trigonal NaKSbH (P3m1) by r²SCAN → orientationally averaged electronic relative permittivity εr,∞ 5.082, polarization-averaged long-wavelength refractive index 2.254
B2 PdMn (Pm-3m), (001) in-plane biaxial strain of +2.4% by PBEsol (remark: not the ground state; doubtful) → Fermi velocity averaged over the Fermi surface 5.734 10⁵ m/s, total energy per atom referenced to zero strain -3.837 meV per atom
AgPN2 (I-42d), at 8 GPa by HSE06 → calculated Eg 3.57 eV
rhombohedral PbB2SnO6 (R-3), +3% strain applied along the [0001] axis by r²SCAN → total energy per atom referenced to zero strain 2.543 meV per atom, longitudinal stress in uniaxial tension (+) or compression (−) 2.284 GPa
rhombohedral NbNaO2 (R3m) by PBEsol → second-order elastic constant C13 45.42 GPa, second-order elastic constant C33 277.7 GPa, second-order elastic constant C44 59.01 GPa, Poisson's ratio (Hill) 0.242, polycrystalline longitudinal sound velocity 7.125 km/s, isotropic aggregate VS 4.159 km/s
trigonal ZnVSrF6 (P312) by r²SCAN → effective mass of electrons 0.57 m₀
tetragonal AcBaO2Br (I4mm) by r²SCAN → a-axis length 4.285 angstrom, unit-cell parameter c 13.86 angstrom, mass density 6.215 g cm⁻³, average distance from each atom to its closest neighbor 2.701 angstrom, average distance from Br to its 22 nearest neighbors 4.056 angstrom
B2 RuAl (Pm-3m), +1% biaxial strain in the (110) plane by PBEsol → room-temperature resistivity 6.9 μΩ·cm; vs measured: unstrained RuAl (Pm-3m): resistivity 14.3 μΩ cm (polycrystal, 300 K, van der Pauw)
monoclinic Sc4PAsBi2 (P2/m) by r²SCAN → volume 23.1 Å³/atom
monoclinic GaIn2ScN4 (C2/m), (010)-plane biaxial strain: +3%, cell clamped out of plane by PBEsol (remark: without LO-TO splitting) → highest Γ-point phonon frequency 554 1/cm
TaIr2B4 (Immm) by PBEsol → Debye characteristic temperature from elastic data 507.0 K
SrNi2Ga3 (P6/mmm) by WC → calculated Eg 0.00 eV